Calculated properties

| Formula | Space group | System | Functional | Remark | Result | measured |
|---|---|---|---|---|---|---|
| Sr<sub>2</sub>CaMoO<sub>6</sub> | Fm-3m, cubic | - | PBEsol | - | density 4.891 g/cc; average nearest-neighbour interatomic distance 2.134 Å; unit cell dimension a 8.208 Å; average nearest-neighbor distance at the 12-coordinate Sr site 2.906 Å | - |
| Ta<sub>2</sub>S<sub>5</sub> | I4/mmm, tetragonal | - | r2SCAN | - | density 3.654 g/cc; average nearest-neighbour interatomic distance 2.322 Å; unit cell dimension a 6.482 Å; cell length c 11.30 Å; closest interatomic contact involving tantalum 2.276 Å | - |
| GeSiC<sub>2</sub> | P-4m2, tetragonal | - | PBE | - | density 4.574 g/cc; average nearest-neighbour interatomic distance 1.927 Å; unit cell dimension a 3.177 Å; cell length c 4.486 Å; average nearest-neighbor distance at the 4-coordinate Ge site 1.982 Å | - |
| AgVSe<sub>2</sub> | R-3m, rhombohedral | - | PBEsol | not the ground state | density 6.948 g/cc; average nearest-neighbour interatomic distance 2.616 Å; unit cell dimension a 3.561 Å; cell length c 20.68 Å; average nearest-neighbor distance at the 6-coordinate Ag site 2.832 Å | - |
| FeMn<sub>2</sub>Sn | Fm-3m, cubic | - | PBE | - | density 8.137 g/cc; average nearest-neighbour interatomic distance 2.661 Å; unit cell dimension a 6.146 Å; average nearest-neighbor distance at the 8-coordinate Fe site 2.661 Å | - |
| TiCuSb | P63/mmc | - | PBE | - | density 7.572 g/cc; average nearest-neighbour interatomic distance 2.703 Å; unit cell dimension a 4.524 Å; cell length c 5.769 Å; average nearest-neighbor distance at the 11-coordinate Sb site 2.864 Å | - |
| FeCoPt<sub>2</sub>B<sub>4</sub> | Pm, monoclinic | - | LDA | - | density 12.54 g/cc; average nearest-neighbour interatomic distance 1.945 Å; unit cell dimension a 3.816 Å; b-axis length 3.019 Å; cell length c 6.300 Å; lattice angle β of the conventional cell 90.13 ° | - |
| Ba<sub>2</sub>LaTaO<sub>6</sub> | C2/m, monoclinic | - | PBEsol | - | density 7.237 g/cc; average nearest-neighbour interatomic distance 2.169 Å; unit cell dimension a 10.45 Å; b-axis length 6.045 Å; cell length c 6.131 Å; lattice angle β of the conventional cell 125.1 ° | - |
| NbReSe<sub>4</sub> | P-6m2, hexagonal | - | PBE+D3(BJ) | - | density 8.198 g/cc; average nearest-neighbour interatomic distance 2.550 Å; unit cell dimension a 3.375 Å; cell length c 12.22 Å; average nearest-neighbor distance at the 6-coordinate Nb site 2.581 Å | - |
| rock-salt zinc oxide | - | -0.5% biaxial strain in the (001) plane | PBEsol | - | density 6.951 g/cc; average nearest-neighbour interatomic distance 2.126 Å; shortest bond length from O to its first coordination sphere 2.126 Å; distance from O to its farthest first-shell neighbor 2.150 Å; (001) out-of-plane strain 0.604 % | unstrained ZnO (rock salt, Fm-3m): density = 6.91 g/cm³ |
| TiSnO<sub>4</sub> | P2<sub>1</sub>, monoclinic | - | PBE | - | density 2.657 g/cc; average nearest-neighbour interatomic distance 1.860 Å; unit cell dimension a 5.985 Å; b-axis length 5.820 Å; cell length c 8.276 Å; lattice angle β of the conventional cell 91.23 ° | - |
| Sr<sub>3</sub>As<sub>4</sub> | Fdd2, orthorhombic | - | r2SCAN | - | density 4.630 g/cc; average nearest-neighbour interatomic distance 2.772 Å; unit cell dimension a 14.94 Å; b-axis length 17.96 Å; cell length c 6.013 Å; average distance from the As site to the atoms in its nearest-neighbour shell 2.503 Å | a = 14.84, b = 17.89, c = 5.97 Å (diffraction, on the paper's own axes) |
| AlB5P6 | P-6m2 | - | PBE+D3(BJ) | - | density 2.175 g/cc; average nearest-neighbour interatomic distance 1.938 Å; unit cell dimension a 3.356 Å; average nearest-neighbor distance at the 3-coordinate P site 1.938 Å | - |
| Ge<sub>3</sub>SiO<sub>8</sub> | P2/m, monoclinic | - | PBEsol | - | density 5.734 g/cc; average nearest-neighbour interatomic distance 1.840 Å; unit cell dimension a 4.364 Å; b-axis length 2.836 Å; cell length c 8.750 Å; lattice angle β of the conventional cell 90.36 ° | - |
| Mo3ReSe8 | Pmm2 | - | r2SCAN+rVV10 | - | density 7.446 g/cc; average nearest-neighbour interatomic distance 2.514 Å; unit cell dimension a 3.287 Å; b-axis length 13.09 Å; cell length c 5.734 Å; average nearest-neighbor distance at the 3-coordinate Se site 2.527 Å | - |
| LiOsCa<sub>2</sub>O<sub>6</sub> | Fm-3m, cubic | - | PBE | - | density 5.364 g/cc; average nearest-neighbour interatomic distance 2.068 Å; unit cell dimension a 7.732 Å; average nearest-neighbor distance at the 12-coordinate Ca site 2.734 Å | - |